Computed values

In experiments on Sn (α (gray tin), Fd-3m) at ambient pressure, the band gap is 0.0 eV (zero-gap). optB88-vdW predicts that diamond-cubic Sn (under 3 GPa pressure) has a calculated VBM–CBM gap of 0.00 eV.
PBE predicts that HfTiSi4 (Amm2) (+0.75% uniaxial strain along [100]) has a calculated VBM–CBM gap of 0.00 eV.
r2SCAN+D3(BJ) predicts that rhombohedral Al2PSb (No. 160) (-0.8% (11-20) biaxial strain) has a calculated VBM–CBM gap of 0.69 eV.
HSEsol predicts that monoclinic Sc2GaBiO6 (No. 8) has a calculated VBM–CBM gap of 3.10 eV.
Experiment gives Si0.5Ge0.5 (alloy, amorphous) an optical gap of 1.45 eV (film, hydrogenated a-Si,Ge:H, about 50 at.% Ge, glow discharge, Tauc plot). HSE06 predicts that trigonal SiGe (No. 156) (under uniaxial strain of -1% in the [0001] direction) has a calculated VBM–CBM gap of 1.03 eV.
PBE predicts that CaTaNb2O6 (Amm2) has a calculated VBM–CBM gap of 0.00 eV.
When unstrained InF3 (R-3c) is measured, the band gap is 8.2 eV. HSE06 gives InF3 (Pm-3m) (on the lattice of ScF3) a calculated VBM–CBM gap of 6.47 eV.
Measurements on AgAlSe2 (I-42d) find a band gap of 2.5 eV. WC gives chalcopyrite AgAlSe2 a calculated VBM–CBM gap of 0.96 eV.
PBEsol predicts that hexagonal AuPbO2 (No. 194) (under uniaxial strain of +0.8% in the [0001] direction) has a calculated VBM–CBM gap of 0.00 eV.
HSE06@PBE predicts that trigonal InGaAlP3 (No. 156) (-2% (0001) biaxial strain) has a calculated VBM–CBM gap of 1.79 eV.
PBEsol predicts that monoclinic Tl5Sb4Bi (No. 8) (lattice parameters set to In5Sb4Bi values) has a calculated VBM–CBM gap of 0.00 eV.
GLLB-SC predicts that Ba3SrNb2O9 (P-3m1) (+2% uniaxial strain along [0001]) has a calculated VBM–CBM gap of 5.67 eV.
As measured, AgNbO3 (perovskite) has a band gap of 2.7 eV (approximate value). LDA+U gives rhombohedral AgNbO3 (No. 161) a calculated VBM–CBM gap of 1.73 eV.
HSEsol predicts that Y2SiGeO7 (Cm) (-2% uniaxial strain along [010]) has a calculated VBM–CBM gap of 6.16 eV.
PBE predicts that hexagonal AgNiAl2 (No. 187) has a calculated VBM–CBM gap of 0.00 eV.
PBE predicts that tetragonal La2FeAl8 (No. 123) has a calculated VBM–CBM gap of 0.00 eV.
GW (G₀W₀@PBE) predicts that SnSiO4 (Cmmm) (-0.5% biaxial strain in the (001) plane) has a calculated VBM–CBM gap of 4.24 eV.
LDA+U gives tetragonal Sr2RhO4 (No. 139) a calculated VBM–CBM gap of 0.00 eV.
r²SCAN gives orthorhombic BiF3 (No. 62) (-4.5% (001) biaxial strain) a calculated VBM–CBM gap of 4.98 eV.
r²SCAN predicts that CaB2SnO6 (R-3) has a calculated VBM–CBM gap of 4.35 eV.
As measured, GaTe (C2/m) has a band gap of 1.66 eV (298 K). HSE06 predicts that GaTe (R3m) has a calculated VBM–CBM gap of 0.80 eV.
PBE0@PBE predicts that monoclinic Rb2K3Cl5 (No. 12) (+1% (001) biaxial strain) has a calculated VBM–CBM gap of 7.18 eV.
PBE gives monoclinic NiPdGeSi (No. 6) (lattice parameters set to PtPdGeSi values) a calculated VBM–CBM gap of 0.00 eV.
HSE06 gives trigonal ZrTiS2Se2 (No. 156) (-3% (0001) biaxial strain) (remark: doubtful: the step to a band edge, which was taken from another method's bands, may not hold here) a calculated VBM–CBM gap of 0.00 eV.
RPBE gives trigonal CoCuIn (No. 156) (+1% (0001) biaxial strain) a calculated VBM–CBM gap of 0.00 eV.
TASK gives rhombohedral SnSi7 (No. 146) a calculated VBM–CBM gap of 0.15 eV.
SCAN gives orthorhombic CrAlO2Cl2 (No. 25) (under uniaxial strain of +1.5% in the [010] direction) a calculated VBM–CBM gap of 2.25 eV.
Experimentally, Cs2LiYCl6 (Fm-3m) has a band gap of 7.5 eV (estimate from optical spectroscopy). PBE0@PBE gives CLYC (Cs2LiYCl6) a calculated VBM–CBM gap of 7.31 eV.
r²SCAN predicts that orthorhombic NbZr2CN2 (No. 71) has a calculated VBM–CBM gap of 0.00 eV.
SCAN gives tetragonal Sn3Si7 (No. 119) a calculated VBM–CBM gap of 0.00 eV.
HSE06@PBE predicts that hexagonal AlBNP (No. 187) (+0.75% (0001) biaxial strain) has a calculated VBM–CBM gap of 1.24 eV.
PBE gives In2GaAlO6 (R3) a calculated VBM–CBM gap of 1.98 eV.